Compound  Symmetry  Theory  Compression modulus [GPa]  expt.
protactinium cobalt germanide PaCoGe  P6₃mc, no. 186  r2SCAN  147  -
cobalt nickel gallium germanide Co₂NiGaGe₂  Cmmm, no. 65  PBEsol  170  -
hafnium arsenide Hf₂As₃  P4/nmm, no. 129  r2SCAN+rVV10  91  -
ordered Ga₀.₅Al₀.₅As  P3m1, no. 156  r2SCAN+rVV10  76  -
NiCr₂O₇ (nickel dichromate)  P2₁, no. 4  r2SCAN+U  33  -
gallium vanadium oxide GaV₃O₉  C2/c, no. 15  r2SCAN  44  -
bismuth copper vanadium oxide BiCuVO₅  P2₁2₁2₁, no. 19  r2SCAN  46  -
FeB₂O₄  I-4, no. 82  r2SCAN+U  187  -
Ti₄Sc₃Ge₂N₁₀  P-1, no. 2  r2SCAN  106  -
NaTaS2  P-6m2  r2SCAN  88  -
TiNbRu2  Fm-3m  PBEsol  245  -
SnGeTeSe  Cm  r2SCAN  29  -
Na2CdF4  Fd-3m  r2SCAN  53  -
zirconium nitride Zr₆N₅  P4/mmm, no. 123  r2SCAN  232  -
magnesium tantalum nitride Mg₅TaN₄  P2/c, no. 13  PBEsol  105  -
V₂CCl₂  P-3m1, no. 164  r2SCAN  47  -
NbV₃O₂₀P₄  I4, no. 79  r2SCAN+U  46  -
cesium silver tantalum telluride Cs₂AgTaTe₄  Fddd, no. 70  r2SCAN+rVV10  16  -
SnSb₂Te₄  P6₃mc, no. 186  r2SCAN+rVV10  33  SnSb2Te4 (R-3m): bulk modulus 31.6 GPa (300 K, high-pressure powder XRD)
WSiC₂  P6₃/mmc, no. 194  r2SCAN  339  -
Ga₄K₄Ge₁₂Si₇  P-43n, no. 218  r2SCAN  63  -
lanthanum palladium platinum boride LaPd₂PtB  P4mm, no. 99  r2SCAN  149  -
SnGeSiO₆  P312, no. 149  r2SCAN  247  -
strontium calcium copper silicide SrCaCuSi  R3m, no. 160  r2SCAN+rVV10  29  -
intermetallic ZrIn₂  I4₁/amd, no. 141  r2SCAN  91  -
La₂Bi₁₂O₂₆Te₅Se₂  Fmm2, no. 42  r2SCAN+rVV10  61  -
magnesium cobalt rhodium sulfide MgCoRhS₄  Imma, no. 74  r2SCAN  107  -
copper zinc silicide Cu₁₄Zn₉Si₃  R3m, no. 160  r2SCAN  139  -
Li3GaH  Pm-3m  r2SCAN  32  -
ScAlO₃ (scandium aluminate)  R3c, no. 161  r2SCAN  195  ScAlO3 (Pnma): bulk modulus 218 GPa (isothermal equation of state from diffraction to 5.2 GPa)
intermetallic Sm₁₁Ni₄In₉  Cmmm, no. 65  r2SCAN+rVV10  69  -
Mg₂Y₂NaAsS₄  C2/m, no. 12  r2SCAN  63  -